LDA+U gives Na4Li4HfSnO8 in P-1 a computed minimum direct band gap of 2.496 eV. SCAN predicts that Sn2ZrPbO6 (tin zirconium lead oxide) in P4mm (at 5 GPa) has an orientationally averaged effective hole mass (harmonic average) of 0.730 m_0. SevenNet-0 (machine-learned potential) predicts that MoAs in Cmcm has a volume of 16.1 Å³ per atom. LAK gives PtSn4 in Ccce (+1% uniaxial strain along [100]) a DOS within ~0.2 eV of E_F of 0.257 states/eV per atom, a total energy per atom referenced to zero strain of 0.828 meV/atom and a uniaxial stress (tension positive) of 1.056 GPa. WC predicts that NiMgAs (nickel magnesium arsenide) in F-43m has a volume of 15.7 Å³ per atom. HSE06 hybrid DFT gives PtSTe in F-43m a volume of 25.0 Å³ per atom. DFT (PBEsol) predicts that intermetallic W2Mo in Cmcm has a volume of 15.6 Å³ per atom. Measurements on C18H10Cl2O2S2 (P-1) at ambient pressure find a volume of 11.20 Å³/atom (130 K, diffraction). rVV10 predicts that C18H10Cl2O2S2 in P-1 (at 1 GPa) has a volume of 10.4 Å³ per atom. LDA+U gives U2O2Cl5 in Cmmm a volume of 25.7 Å³ per atom. DFT (PBEsol) predicts that MnBi2O6 in P-31m (remark: not the ground state) has a polycrystalline shear wave velocity of 2.618 km s⁻¹ and a θ_D from the mean sound velocity of 377.8 K. SCAN gives ordered Si0.5Ge0.4Sn0.1 in Imm2 (remark: doubtful: it includes the strain energy of another functional's geometry) a formation enthalpy of 0.07 eV per atom. Experimentally, unstrained BeTe (zincblende, F-43m) has a band gap of 2.7 eV. GAM predicts that zinc blende BeTe (under uniaxial strain of -2.4% in the [110] direction) has a computed bandgap energy of 1.98 eV. DFT (PBEsol) gives Zr3VCN3 in P4/mmm (at the lattice parameters of Zr3HfCN3) a DOS within ~0.2 eV of E_F of 0.501 states/eV per atom, a near-E_F spin polarization of 37.11 % and a maximum atom-resolved spin moment of 1.198 μ_B. DFT (PBEsol) predicts that InB3P4 in P-4m2 has a DOS within ~0.2 eV of E_F of 0.099 states/eV per atom. rVV10 predicts that intermetallic MnPt5Zn4 in P4/mmm has an atomic orbital magnetic moment (most magnetic element) of 0.058 μ_B, a Poisson's ratio (Hill) of 0.337, an isotropic aggregate V_P of 4.154 km s⁻¹, a polycrystalline shear wave velocity of 2.058 km s⁻¹ and a θ_D from the mean sound velocity of 278.8 K. DFT (PBEsol) predicts that InGa2BSb4 in R3m has a computed bandgap energy of 0.00 eV. HSE06 hybrid DFT predicts that ordered Sr0.5Ca0.5ZrO3 in P4/mmm has a computed minimum direct band gap of 4.960 eV and a median photon energy of the optical transitions of 9.755 eV. PET-MAD-S 1.6 (machine-learned potential) predicts that intermetallic Ti2TaAl3 in Cmmm has a formation enthalpy of -0.39 eV per atom. r2SCAN meta-GGA gives intermetallic Nb2Co2GaBi in I-42d (remark: doubtful) an orientationally averaged effective hole mass (harmonic average) of 0.807 m_0. r2SCAN meta-GGA predicts that La7YO12 (lanthanum yttrium oxide) in Pm has a volume of 15.5 Å³ per atom. r2SCAN meta-GGA predicts that ordered Sc0.5Al0.25Ga0.25N in Pm (at 10 GPa) has an electron effective mass m* of 0.65 m_0. DFT-LDA predicts that intermetallic MnIrBi3 in Cmmm has a DOS within ~0.2 eV of E_F of 0.462 states/eV per atom, a near-E_F spin polarization of 12.67 % and a maximum atom-resolved spin moment of 4.119 μ_B. OFR2 gives TaMo2Se6 (tantalum molybdenum selenide) in Cm (-2.4% (001) biaxial strain) a DOS within ~0.2 eV of E_F of 0.437 states/eV per atom. DFT (PBEsol) predicts that Bi4Ta2O11 (bismuth tantalum oxide) in P-1 has a volume of 14.4 Å³ per atom.